- Sn6NO (R-3): PET-OMat-S (machine-learned potential) (remark: doubtful: it relaxed to a cell whose proportions differ from the given one's by over 8%) c11 69.73 GPa, c12 64.12 GPa, c13 58.77 GPa, c33 64.36 GPa, c44 5.82 GPa
- ILiNiO₆ (P312): DFT-PBEsol density 4.852 g/cm3, avg. NN distance rNN 1.910 Å, lattice constant a 4.913 Å, c 4.723 Å, average distance from the Li site to its 6 nearest neighbors 2.222 Å
- In2Ga4Te5Se (Cm), -1.5% biaxial strain in the (010) plane: rev-vdW-DF2 E_strain 2.338 meV atom⁻¹, mean in-plane stress σ∥ (positive = tensile) -0.762 GPa
- Cd₂CuC₁₀N₄O₈H₁₄Cl₄ (P-1): BEEF-vdW largest on-site spin moment 0.591 Bohr magnetons
- Pd4AuCuSn4 (Pm): DFT-PBEsol volume per atom 19 Å³/atom
- Ca₂CdZnSe₄ (calcium cadmium zinc selenide) (Amm2): r2SCAN50 computed band gap 4.9 eV
- C₁₄H₁₄Cl₂HgN₂O (P-1): HSE06+D3 volume per atom 11 Å³/atom [expt.: volume = 11.55 Å³/atom (293 K, diffraction)]
- As₂CMn₂O₂ (C2/m): DFT-HSE06 net magnetic moment μ 0.0 μB per atom
- Y₃ScGa₄O₁₂ (yttrium scandium gallium oxide) (Pm), at the lattice parameters of Y₃ScAl₄O₁₂: DFT-HSE06 K0 279 GPa
- Co₂HfRu₂Sc₂Ti (P4mm), strained +3.38% in shear between [001] and [110]: DFT (LDA) N(E) within ~0.2 eV of EF 0.414 states/eV per atom, largest on-site spin moment 0.000 Bohr magnetons
- T′-type La-326, ε_biax = +1.2% in the (001) plane: DFT-PBEsol N(E) within ~0.4 eV of EF 0.600 states/eV per atom, E_strain 3.978 meV atom⁻¹, mean in-plane stress σ∥ (positive = tensile) 3.938 GPa
- Ti-Nb-Al compound Ti₅Nb₄Al (P4/mmm): DFT-PBEsol N(E) within ~0.2 eV of EF 1.632 states/eV per atom
- P (elemental phosphorus) (R-3m): DFT (LDA) computed band gap 2.8 eV [expt.: P (black phosphorus (orthorhombic), Cmce): band gap = 0.33 eV (4.4 K, scanning tunneling spectroscopy)]
- SrCu₂O₂ (strontium copper oxide) (I4₁/amd), +1.5% [110] uniaxial strain: DFT-HSE06 volume per atom 15 Å³/atom
- O₃PdTe (P2₁/m): rev-vdW-DF2 K0 44 GPa
- Fe-Tl-Sn compound Fe₆TlSn (P4/mmm), alternating spin-up and spin-down (100) planes: BEEF-vdW net magnetic moment μ 0.1 μB per atom
- YGe (yttrium germanide) (F-43m): SCAN (remark: doubtful: it includes the strain energy of another functional's geometry) ΔHf 0.1 eV atom⁻¹
- Cl₂GeLa₂ (R-3m): vdW-DF3-opt2 computed minimum vertical band gap 0.424 eV
- Zr-Fe-Pd compound ZrFe₂Pd₉ (P4/mmm): PET-OMat-S (machine-learned potential) GH 70.30 GPa, polycrystalline Young's modulus (Hill) 184.1 GPa, c11 222.8 GPa, c12 133.2 GPa, c13 130.2 GPa, c33 216.2 GPa
- C8H6S2 (P21/c), +0.75% uniaxial strain along [001]: SCC-DFTB+LJ (tight binding) effective mass of electrons 7.53 m₀
- Nb-Co-Rh compound Nb₆CoRh (P-4m2): DFT-r2SCAN (remark: doubtful: it includes the strain energy of another functional's geometry) ΔHf -0.2 eV atom⁻¹
- BaF2 (P4/nmm), -0.5% uniaxial strain along [110]: DFT-HSE06 computed minimum vertical band gap 8.476 eV, E_strain 0.048 meV atom⁻¹, uniaxial tensile stress (negative in compression) -0.173 GPa [expt.: unstrained BaF2 (fluorite, Fm-3m): smallest direct gap = 11.0 eV (single crystal, Γ15-Γ1 interband transition, above exciton peak, reflection spectra)]
- Ta-Pt compound Ta₇Pt₆ (R-3m): HSE12s computed band gap 0.0 eV
- TiTa₂SnC₄ (titanium tantalum tin carbide) (R3m): PET-OMAD-S (machine-learned potential) GH 133.4 GPa, polycrystalline Young's modulus (Hill) 338.4 GPa, c11 453.5 GPa, c12 148.9 GPa, c13 139.6 GPa, c33 427.7 GPa